Q: What does r2SCAN give for YGa4N5 [R3m]?
A: The net magnetic moment μ is 0.0 μB per atom.

Q: What does r²SCAN+rVV10 give for trigonal Ag3As2 [P3]?
A: The cell volume per atom is 19 Å3/atom.

Q: What does r²SCAN+rVV10 give for monoclinic GeBPO5 [P2_1/c] (ISPIN = 1)?
A: The cell volume per atom is 13 Å3/atom.

Q: What does r2SCAN give for monoclinic VCu3P2 [P2_1]?
A: The cell volume per atom is 13 Å3/atom.

Q: What does r²SCAN+rVV10 give for Sc2Te2S [P21/m]?
A: The cell volume per atom is 26 Å3/atom.

Task: estimate the DD-RSH-CAM with spin-orbit coupling result for rhombohedral indium(III) selenide [R3m].
Answer: calculated E_g^dir − E_g (DD-RSH-CAM) 0.05 eV

Task: estimate the r²SCAN+U+rVV10 result for triclinic MnInO(AsO4) [P-1].
Answer: net magnetic moment μ 0.0 μB per atom

Q: What does r2SCAN give for Sr2Ge2Si [Cmcm]?
A: The theoretical density is 4.47 g cm⁻³, the decomposition energy (negative if stable) is 49 meV/atom, the crystal binding energy relative to isolated atoms is 3.74 eV atom⁻¹ and the total density of states (TDOS) at E_F is 0.43 per eV per atom.

Q: What does r2SCAN give for trigonal W3Re2B4C3 [P3m1]?
A: The rigidity modulus is 298.8 GPa and the E is 710 GPa.

Q: What does r²SCAN0 give for Li2MgCl4 [Imma]?
A: The calculated band-gap energy is 8.1 eV.

Q: What does r2SCAN give for tetragonal Ni2Pd3 [P4/mmm]?
A: The largest atomic magnetic moment is 1.10 Bohr magnetons, the magnetic polarization J is 0.44 T, the Fermi-level spin polarization magnitude is 68 % and the energy change from FM to the most stable non-FM ordering is 9 meV per magnetic atom.

Task: estimate the r2SCAN result for rhombohedral sodium ferrite [R32].
Answer: largest atomic magnetic moment 3.57 Bohr magnetons, magnetic polarization J 0.00 T and energy change from FM to the most stable non-FM ordering -340 meV per magnetic atom
As measured, NaFeO2 (R-3m) has a saturation moment per atom of 1.25 μB (in a saturating field, pulsed-field magnetization to 25 T). As measured, NaFeO2 (β, Pna21) has an ordered moment of 4.2 μB (for Fe, 290 K).